Formula	Space group	experiment	Functional	Remark	Enthalpy of formation [eV atom⁻¹]
monoclinic VAu	P2$_1$/m	-	TM	-	0.00
orthorhombic LaHfAgN	Cmcm	-	OFR2	doubtful: it includes the strain energy of another functional's geometry	-1.06
HgPb4Se5	R-3m	-	r²SCAN	-	-0.56
Ni3Sb	P63/mmc	Ni3Sb (δ, Pmmn): formation enthalpy = -75.3 kJ/mol, or -0.195 eV/atom	MACE-MPA-0 (machine-learned potential)	-	-0.13
rhombohedral LaSiO	R$\bar{3}$m	-	RPA@r2SCAN	-	-2.19
trigonal Sb$_3$AlN$_2$As$_2$	P3m1	-	DFT-LDA	doubtful: it includes the strain energy of another functional's geometry	-0.03
triclinic C$_{24}$H$_{15}$NF$_6$O$_8$S$_8$	P$\bar{1}$	-	DFT-LDA	-	-0.35
tetragonal Ti$_6$Ga$_2$C	P4/mmm	-	rSCAN	doubtful: it includes the strain energy of another functional's geometry	-0.55
orthorhombic HfSn$_2$SiO$_8$	Immm	-	GGA-PBEsol	-	-2.34
Zr2SiGeO8	Pmma	-	N12	doubtful: it includes the strain energy of another functional's geometry	-2.66
tetragonal SrCoHgGa$_2$	P4/mmm	-	SevenNet-0 (machine-learned potential)	-	-0.27
rhombohedral BaCa$_2$Cu$_2$Ga$_2$	R$\bar{3}$m	-	optPBE-vdW	-	-0.31
KNaLiCu3P2	R3m	-	r²SCAN	-	-0.44
monoclinic PdCuZn$_4$	C2/m	-	PET-OMAD-S (machine-learned potential)	-	-0.26
HgMgTe2	P63mc	-	GGA-PBEsol	-	-0.47
RhLi7	Fm-3m	-	DFT-LDA	-	-0.01
tetragonal Pb$_4$As$_2$O	I4mm	-	WC	doubtful: it includes the strain energy of another functional's geometry	-0.18
V4O5	I4/m	-	r²SCAN	-	-2.40
tetragonal Pt$_3$HgIn$_2$	P4/mmm	-	GGA-PBEsol	-	-0.26
rhombohedral NaBe$_4$As$_3$	R$\bar{3}$m	-	SevenNet-l3i5 (machine-learned potential)	-	-0.26
hexagonal ordered Ga$_{0.5}$Al$_{0.5}$S	P$\bar{6}$m2	-	rev-vdW-DF2	-	-0.88
orthorhombic Mn$_5$Co	Amm2	-	SevenNet-0 (machine-learned potential)	-	-0.02
orthorhombic Cu$_3$AsSeS$_3$	Aem2	-	vdW-DF2	doubtful: it includes the strain energy of another functional's geometry	-0.16
monoclinic CaTa$_2$O$_6$	C2/m	-	MACE-MPA-0 (machine-learned potential)	-	-3.18
OsSn2	Fmmm	-	r²SCAN	doubtful: it includes the strain energy of another functional's geometry	0.18
monoclinic ordered ZrS$_{1.5}$Se$_{0.5}$	Pm	-	N12	doubtful: it includes the strain energy of another functional's geometry	-1.39
cubic Sc$_2$Ti$_2$O$_7$	Fd$\bar{3}$m	-	BLYP	doubtful: it includes the strain energy of another functional's geometry	-3.40
Mn2PdNi6	C2/m	-	AM05	doubtful: it includes the strain energy of another functional's geometry	0.01
monoclinic NaLi$_2$Y$_3$S$_6$	C2/m	-	r2SCAN-L	-	-2.07
rhombohedral PdCu	R$\bar{3}$m	PdCu (Pm-3m): formation enthalpy = -25.3 kJ/mol	GGA-PBEsol	-	-0.08
monoclinic C$_2$CuN$_2$Se$_2$	C2/m	-	rVV10	-	0.39
monoclinic SrCaBi$_4$O$_8$	Cm	-	r2SCAN+D3(BJ)	-	-1.91